Calculated properties

GaAlNP in R3m by PET-MAD-S 1.6 (machine-learned potential) -> average volume per atom 15.5 Å³ per atom
SiGeO₄ in P6₃mc by r2SCAN+D3(BJ) -> average volume per atom 18.6 Å³ per atom
SnCd₂F₆ in I4/mmm by DFT-PBE -> average volume per atom 14.6 Å³ per atom
Ti₂GeSiO₈ in C2 by DFT (LDA) -> average volume per atom 18.8 Å³ per atom
1T-HfS2 in P-3m1 by r2SCAN+D3(BJ) -> average volume per atom 22.2 Å³ per atom
Mo₃ReS₅Te₃ in Cm by PBE+D3(BJ) -> average volume per atom 19.6 Å³ per atom
PbSnSe2Te in R3m by rVV10 -> average volume per atom 30.3 Å³ per atom
HfOS in P2₁3 by DFT-PBEsol -> average volume per atom 14.9 Å³ per atom
SnGe3O8 in C2 by DFT (r2SCAN) -> average volume per atom 15.3 Å³ per atom
WMoS₂Te₂ in Cm by PET-OMat-S+D3(BJ) (machine-learned potential) -> average volume per atom 21.4 Å³ per atom
CaCd₂C₃N₆ in C2/m by CHGNet 0.3.0 (machine-learned potential) -> average volume per atom 14.1 Å³ per atom
ilmenite-type LiTaO₃ by DFT-PBE -> average volume per atom 11.5 Å³ per atom [experimental value: LiTaO3 (R3c): volume = 10.57 Å³/atom (293 K, diffraction)]
Bi₃Sb₃Se₄Te₅ in Cm by MACE-MPA-0+D3(BJ) (machine-learned potential) -> average volume per atom 30.6 Å³ per atom
RhSb2Se8 in P-1 by DFT-PBEsol -> average volume per atom 23.3 Å³ per atom
Ba₂Ca₂HfTi₃O₁₂ in P4̄ by DFT (LDA) -> average volume per atom 12.0 Å³ per atom
Ba₂SrSn₃O₉ in P3̄m1 by DFT-PBE -> average volume per atom 14.3 Å³ per atom
YB2C2 in P4/mbm by PET-MAD-S 1.6 (machine-learned potential) -> average volume per atom 10.4 Å³ per atom
CoCu in P3̄m1 by MEAM (force field) -> average volume per atom 11.5 Å³ per atom
wurtzite MgO by rigid-ion Morse (force field) -> average volume per atom 12.1 Å³ per atom [experimental value: MgO (Fm-3m): volume = 9.44 Å³/atom (diffraction)]
MoReS4 in Pmma by PBE+D3(BJ) -> average volume per atom 17.0 Å³ per atom
LaIrP in I41md by DFT (r2SCAN) -> average volume per atom 20.7 Å³ per atom
ZrTiO2 in P321 by MACE-MPA-0 (machine-learned potential) -> average volume per atom 11.8 Å³ per atom
TaB₂ in Cmmm by PET-OMAD-S (machine-learned potential) -> average volume per atom 9.0 Å³ per atom [experimental value: TaB2 (P6/mmm): volume = 8.90 Å³/atom (diffraction)]
Ga₂Al₂P₃N in Fmm2 by DFT-PBE -> average volume per atom 17.9 Å³ per atom
InGaPAs in R3m by DFT-PBE -> average volume per atom 25.1 Å³ per atom
Mg₂Cd₆Se₄TeS₃ in Cm by MACE-MPA-0+D3(BJ) (machine-learned potential) -> average volume per atom 27.5 Å³ per atom
Cs₂BrCl in Fm3̄m by DFT-PBE -> average volume per atom 40.5 Å³ per atom
CaMg₇Si₄ in P4̄3m by DFT-PBE -> average volume per atom 22.5 Å³ per atom
Be₃CdS₃Se in R3m by DFT-PBEsol -> average volume per atom 17.1 Å³ per atom
InSn in C2/m by PET-OMAD-S (machine-learned potential) (remark: doubtful) -> average volume per atom 26.0 Å³ per atom
δ-WN in P6̄m2 by DFT-PBE -> average volume per atom 10.3 Å³ per atom [experimental value: volume = 10.23 Å³/atom (diffraction)]
K₄Mg₃NiF₁₂ in Im3̄m by DFT-PBEsol -> average volume per atom 12.7 Å³ per atom